DFT results

We ran optB88-vdW on orthorhombic AgCuAl2Se4 (silver copper aluminum selenide) (space group Amm2, No. 38) and found that its average electron effective mass is 0.11 m₀.
We ran HSE06 on Bi(Te) in tetragonal AgCuAl2Te4 (silver copper aluminum telluride) (space group I-4, No. 82) (1 in 16) and found that its calculated largest spacing between adjacent energy levels near the Fermi level is 1.454 eV and its calculated E_gap (HOMO-LUMO) is 0.000 eV.
When the (010) surface of Rb2LiVS4 (space group Fddd) (9.8 Å film) is calculated with HSE06, the calculated bandgap is 1.89 eV.
When the (001) surface plane of monoclinic ordered In0.5GaAl0.5O3 (space group C2/c, No. 15) (10.4 Å film) is calculated with r²SCAN, the IP is 6.90 eV.
We ran GW (G0W0 from r²SCAN) on monoclinic TiHf2GeO8 (space group P2, No. 3) and found that its calculated largest spacing between adjacent energy levels near the Fermi level is 5.334 eV and its calculated E_gap (HOMO-LUMO) is 5.334 eV.
We ran PET-MAD-S 1.6 (machine-learned potential) on a neutral F interstitial in HfSn3S6Se2 (space group C2/m) (24-atom cell, from the pure elements) and found that its formation enthalpy is -2.07 eV.
When the (010) surface plane of orthorhombic TaSi2C3 (space group Cmc2_1, No. 36) (8.5 Å film) is calculated with HSE12s, the calculated bandgap is 0.00 eV.
We ran PBEsol on a neutral Ti vacancy (site 1 of 3) in HfTi3Al2C2 (space group P3m1) (32-atom cell) and found that its DOS near E_F (about ±0.4 eV) is 0.541 states/eV per atom.
When a sheet of monoclinic AsSe2 (space group C2/m, No. 12) (3 layers) is calculated with r²SCAN+D3(BJ), the IP is 5.16 eV.
When the (11-20) surface plane of rhombohedral Ni-Cu-Al compound Ni2CuAl2 (space group R3m, No. 160) (8.0 Å film) is calculated with LDA, the DOS near E_F (about ±0.2 eV) is 0.575 states/eV per atom.
We ran optB88-vdW on I(Te) (4-fold site) in pyrite-type Ir3Te8 (space group R-3, No. 148) (1 in 32) (remark: doubtful: it includes the strain energy of another functional's geometry) and found that its substitutional energy is 0.60 eV.
When tetragonal Ir-Co-Ni compound IrCo5Ni (space group I4mm, No. 107) is calculated with PBEsol, the net spin moment is 1.21 μ_B/atom.
When monoclinic WNbTaHfC4 (space group Cm, No. 8) is calculated with PBEsol, the average volume per atom is 11.0 Å³/atom.
When triclinic ordered Hf0.5Zr0.5TiSnS6 (space group P1, No. 1) is calculated with optB86b-vdW (remark: doubtful: it includes the strain energy of another functional's geometry), the HfTiSnS6–ZrTiSnS6 mixing energy (Cm endmembers as reference) is 0.113 meV atom⁻¹.
We ran HSE06 on a neutral La vacancy in KLaGeS4 (space group P21) (28-atom cell, from the pure elements) (remark: doubtful: it includes the strain energy of another functional's geometry) and found that its formation enthalpy is 9.30 eV.
Measurements on undoped Cu2SiS3 (phase not stated) find a band gap of 2.56 eV. We ran HSE06 on In substituting for Si in Cu2SiS3 (space group Cmc21) (1 in 6) and found that its calculated largest spacing between adjacent energy levels near the Fermi level is 2.153 eV and its calculated E_gap (HOMO-LUMO) is 0.000 eV.
When neutral B(i) in tetragonal Au-Zn-In compound Au14ZnIn (space group P4/mmm, No. 123) (32-atom cell) is calculated with r²SCAN, the maximum atomic displacement in the host lattice is 0.208 Å.
We ran AM05 on C substituting for N in Ba6PdN (space group R-3) (1 in 4) and found that its DOS near E_F (about ±0.4 eV) is 0.893 states/eV per atom.
When ScTiPd2 (space group P4/mmm) is calculated with PBEsol, the DOS near E_F (about ±0.4 eV) is 1.153 states/eV per atom.
We ran HSE06 on Si(Ga) (site 3 of 3) in orthorhombic Ga5Al2As7 (gallium aluminum arsenide) (space group Imm2, No. 44) (1 in 10) and found that its calculated largest spacing between adjacent energy levels near the Fermi level is 1.368 eV and its calculated E_gap (HOMO-LUMO) is 0.000 eV.
In experiments on undoped AlPO4 (phase not stated), the optical gap is 8.1 eV. When Sn(P) in orthorhombic AlPO4 (space group Cmcm, No. 63) (1 in 8) is calculated with r²SCAN, the calculated largest spacing between adjacent energy levels near the Fermi level is 4.547 eV and the calculated E_gap (HOMO-LUMO) is 0.000 eV.
We ran HISS on monoclinic Cu2RhSe4 (copper rhodium selenide) (space group P2/m, No. 10) and found that its DOS near E_F (about ±0.4 eV) is 0.330 states/eV per atom.
Experimentally, ZnTe (P63mc) has a band gap of 2.3 eV (nanostructure, micro-photoluminescence of single nanowires at room temperature). We ran HSE06 on Na(Zn) in wurtzite ZnTe (1 in 18) and found that its calculated largest spacing between adjacent energy levels near the Fermi level is 2.133 eV and its calculated E_gap (HOMO-LUMO) is 0.000 eV.
We ran r²SCAN+rVV10 on Cd(Mn) in rhombohedral Mn2Co4AlGe (manganese cobalt aluminum germanide) (space group R-3m, No. 166) (1 in 8) and found that its DOS near E_F (about ±0.4 eV) is 0.512 states/eV per atom, its spin polarisation near the Fermi level is 13.26 %, its total spin moment m_s of the cell is 36.7 Bohr magnetons and its highest spin magnetic moment among all atomic sites is 3.208 Bohr magnetons.
When tetragonal ZrTa4C5 (zirconium tantalum carbide) (space group I4/mmm, No. 139) is calculated with PBEsol, the DOS near E_F (about ±0.4 eV) is 0.297 states/eV per atom.
When the (100) surface plane of tetragonal Sc-Ru-Zn compound Sc2RuZn4 (space group P4/nmm, No. 129) (6.7 Å film) is calculated with PBEsol, the DOS near E_F (about ±0.2 eV) is 0.477 states/eV per atom.
When the (100) surface plane of orthorhombic GaMgNO (space group Pca2_1, No. 29) (11.2 Å film) is calculated with r²SCAN, the surface energy is 1.68 J/m².
When P(Ge) (site 14 of 14) in monoclinic ordered Sn0.125Ge0.875 (space group Pm, No. 6) (7.14% P) is calculated with vdW-DF2, the DOS near E_F (about ±0.4 eV) is 0.200 states/eV per atom.
When Au(Cu) (next to 10 Co and 2 Cu) in monoclinic Co-Cu compound Co3Cu2 (space group Cm, No. 8) (1 in 12) is calculated with HSE06 (remark: doubtful: the cells may be in different spin or electronic states, so their differences needn't come from the stated change), the DOS near E_F (about ±0.4 eV) is 0.282 states/eV per atom, the spin polarisation near the Fermi level is -26.53 %, the total spin moment m_s of the cell is 35.2 Bohr magnetons and the highest spin magnetic moment among all atomic sites is 2.189 Bohr magnetons.
We ran HSE06 on cubic Nb-Au compound Nb3Au (space group Pm-3n, No. 223) and found that its DOS near E_F (about ±0.4 eV) is 1.043 states/eV per atom.
When a sheet of monoclinic TeAsI (space group P2_1/m, No. 11) (3 layers) is calculated with r²SCAN+D3(BJ), the cleavage energy E_cl is 0.27 J/m².
We ran r²SCAN on the (101) surface of rutile MoO2 (space group P42/mnm) (10.4 Å film) and found that its surface energy is 1.46 J/m².